DFT results

Q: What does PBEsol give for In₄GaB₂P₇ (Imm2, No. 44) (keeping the In₄GaB₂As₇ lattice)?
A: The theoretical band gap is 0.24 eV.

Q: What does PBEsol give for YAuPd₄ (F4̄3m, No. 216)?
A: The theoretical band gap is 0.00 eV.

Task: estimate the PBEsol result for Ge₂Si₂C (Imm2, No. 44) (ε_biax = -2.4% in the (100) plane).
Answer: theoretical band gap 0.00 eV

Q: What does evGW@r2SCAN give for Ga4AlBN6 (P3m1)?
A: The theoretical band gap is 4.15 eV.

Task: estimate the LDA result for YMn₂Sn₂ (I4/mmm, No. 139) (remark: not the ground state).
Answer: theoretical band gap 0.00 eV

Q: What does HSEsol give for La₂InO₂ (I4/mmm, No. 139) (ε_biax = -1.6% in the (001) plane)?
A: The theoretical band gap is 0.00 eV.

Task: estimate the WC result for ordered In₀.₅Al₀.₅Te (R3̄m, No. 166).
Answer: theoretical band gap 0.00 eV

Q: What does vdW-DF2 give for WMoIrCu (Pmm2, No. 25) (ε_[010] = +2%, uniaxial)?
A: The theoretical band gap is 0.00 eV.

Q: What does HSE06 give for FeAu7 (I4/mmm)?
A: The theoretical band gap is 0.00 eV.

Task: estimate the HSE06 result for FePdAl₂ (P4/mmm, No. 123).
Answer: theoretical band gap 0.00 eV

Task: estimate the r²SCAN result for Nb12WO33 (C2) (-0.5% biaxial strain in the (100) plane).
Answer: theoretical band gap 2.52 eV

Q: What does HSE06 give for chalcopyrite AgAlS₂?
A: The theoretical band gap is 3.18 eV.
Measurements on it find a band gap of 3.13 eV (single crystal, room-temperature gap).

Task: estimate the HSE06 result for Pu₂O₂S (P3̄m1, No. 164).
Answer: theoretical band gap 0.78 eV

Task: estimate the PBEsol result for ordered In₀.₄Al₀.₆P₀.₂As₀.₈ (Imm2, No. 44) (+3% (001) biaxial strain, out-of-plane dimension fixed).
Answer: theoretical band gap 0.68 eV

Task: estimate the GW (G0W0@PBE) result for ZnSiO₃ (R32, No. 155) (ε_biax = -1.5% in the (0001) plane).
Answer: theoretical band gap 5.80 eV

Task: estimate the PBEsol0 result for GaSeBr₇ (Pc, No. 7) (ε_[100] = +1%, uniaxial).
Answer: theoretical band gap 3.81 eV